First-principles data

At the r2SCAN+rVV10 level, wurtzite AlP (P63mc) shows a calculated minimum direct energy gap of 2.905 eV. In experiments on AlP (phase not stated), the smallest direct gap is 3.62 eV (77 K). At the DFT-r2SCAN level, Y2C (R-3m, no. 166) (under uniaxial strain of +3% in the [0001] direction, other dimensions fixed) shows an ab-plane ρ × λ of 15.45 10⁻¹⁶ Ω m², a ρλ product along [001] of 56.38 10⁻¹⁶ Ω m², an E_strained − E_unstrained of 7.116 meV atom⁻¹ and a uniaxial stress (tension positive) of 3.057 GPa. At the DFT-PBEsol level, K (Im-3m, no. 229) (remark: doubtful) shows an atomic volume of 70.8 Å³ per atom. Experiment gives K (Im-3m) a volume of 71.77 Å³/atom (66 K, diffraction). At the DFT-PBEsol level, GaBNP (P3m1, no. 156) shows an elastic modulus C13 of 49.55 GPa, an elastic modulus C33 of 440.9 GPa, an elastic modulus C44 of 85.28 GPa, a polycrystalline Poisson's ratio ν (Hill average) of 0.210, an empirical-model Hv of 18.12 GPa and a longitudinal sound velocity v_l (polycrystalline) of 8.569 km/s. According to DFT (LDA), Hf2CN (P4/mmm) has a bulk modulus B of 288 GPa. According to DFT-PBEsol, GaBP2 (P3m1) (+1% biaxial strain in the (0001) plane) has a G_VRH of 79.17 GPa, a VRH Young's modulus of 189.8 GPa, an elastic modulus C11 of 204.7 GPa, an elastic modulus C12 of 46.47 GPa and an elastic modulus C13 of 37.78 GPa. At the PBEsol+D3(BJ) level, zincblende BP (F-43m, no. 216) (ε_biax = +2.4% in the (001) plane) shows an electron effective mass m* of 0.31 m_e. In the lab, unstrained BP (zincblende, F-43m) shows an electron mass of 0.67 m_e (300 K). According to DFT-PBEsol, Zn2SeTe (P-4m2, no. 115) (ε_biax = -3.6% in the (001) plane) has a cell length a of 3.996 angstrom, a unit-cell parameter c of 6.078 angstrom, a calculated density of 5.771 g/cc, a mean NN distance of 2.478 angstrom, a shortest Se–X distance (X in the first shell) of 2.444 angstrom and a longest Se–X distance (X = first-shell neighbor) of 2.444 angstrom. According to SCAN, Heusler ScNi2Sn (Fm-3m) has a heat of formation of -0.59 eV per atom. At the DFT-PBEsol level, rocksalt SrSe (at 2 GPa) shows a polycrystalline Poisson's ratio ν (Hill average) of 0.255, a longitudinal sound velocity v_l (polycrystalline) of 4.465 km/s, a S-wave velocity of the polycrystalline material of 2.561 km/s and a θ_D from elastic constants of 277.4 K. According to DFT-PBEsol, Rb2PtC2 (P-3m1) (remark: without LO-TO splitting) has a highest phonon wavenumber at q = 0 (without LO–TO splitting) of 1791 cm-1. Experiment gives it a highest zone-centre phonon of 1833 cm⁻¹ (powder, Raman). At the GW (G₀W₀@PBE) level, AlBN2 (R3m, no. 160) shows a calculated electronic band gap of 4.59 eV. At the DFT (LDA) level, In (I4/mmm, no. 139) (at 4 GPa) shows an atomic volume of 22.9 Å³ per atom. Experimentally, In (I4/mmm) at ambient pressure has a volume of 26.14 Å³/atom (diffraction). At the DFT-PBEsol level, In2BPSb2 (I-4m2, no. 119) shows a bulk modulus B of 64 GPa. According to PET-MAD-S 1.6 (machine-learned potential), WIr2Cu (P4/mmm, no. 123) has a heat of formation of -0.14 eV per atom. At the SevenNet-0 (machine-learned potential) level, NiAs-type SnCu (P63/mmc) (+1% uniaxial strain along [0001]) shows an atomic volume of 19.4 Å³ per atom. In the lab, unstrained SnCu (P63/mmc) shows a volume of 19.33 Å³/atom (diffraction).